With DFT-r2SCAN, we obtain for La3BO3N2 (Pnma) a V/N of 14.4 Å3/atom. With r2SCAN+rVV10, we obtain for Tl2Sn2S3 (C2/c) a V/N of 27.3 Å3/atom. Calculations on K2ZnGe2O6 (C222_1) with DFT-r2SCAN yield a V/N of 15.4 Å3/atom. With r2SCAN+U, we obtain for Ag2MnF6 (P-3) a V/N of 13.1 Å3/atom. With DFT-r2SCAN, we obtain for SrZn(CN2)2 (Cmcm) a V/N of 14.3 Å3/atom. With r2SCAN+rVV10, we obtain for BaYAgTe2Se (Cmcm) a V/N of 30.0 Å3/atom. With r2SCAN+rVV10, we obtain for KAg2SbS4 (I-42m) a V/N of 24.6 Å3/atom. As measured, it has a volume of 25.01 Å³/atom (diffraction). With r2SCAN+rVV10, we obtain for BaCaZnAs2 (Cmc2_1) a V/N of 26.3 Å3/atom. Calculations on V3Te2 (I4/mmm) with r2SCAN+rVV10 yield a V/N of 19.8 Å3/atom. With DFT-r2SCAN, we obtain for SrCuF5 (C2/c) a V/N of 15.3 Å3/atom. With r2SCAN+U, we obtain for V5O9 (P1) a V/N of 10.1 Å3/atom. In the lab, V5O9 (P-1) shows a volume of 10.09 Å³/atom (diffraction). Calculations on Ca3Co(CN)3 (P6_3/m) with DFT-r2SCAN yield a V/N of 15.2 Å3/atom. Calculations on manganese metasilicate (MnSiO3) (Pbcn) with r2SCAN+U yield a V/N of 11.7 Å3/atom. As measured, MnSiO3 (P-1) has a volume of 11.50 Å³/atom (diffraction). Calculations on titanium(IV) sulfide (TiS2) (P6_3mc) with r2SCAN+rVV10 yield a V/N of 19.6 Å3/atom. Experimentally, TiS2 (C2/m) has a volume of 39.12 Å³/atom (diffraction). With DFT-r2SCAN, we obtain for La2MoO6 (I-42m) a V/N of 16.6 Å3/atom. Measurements on it find a volume of 14.85 Å³/atom (diffraction). Calculations on CaCr(PO4)2 (C2/m) with r2SCAN+U yield a V/N of 11.7 Å3/atom.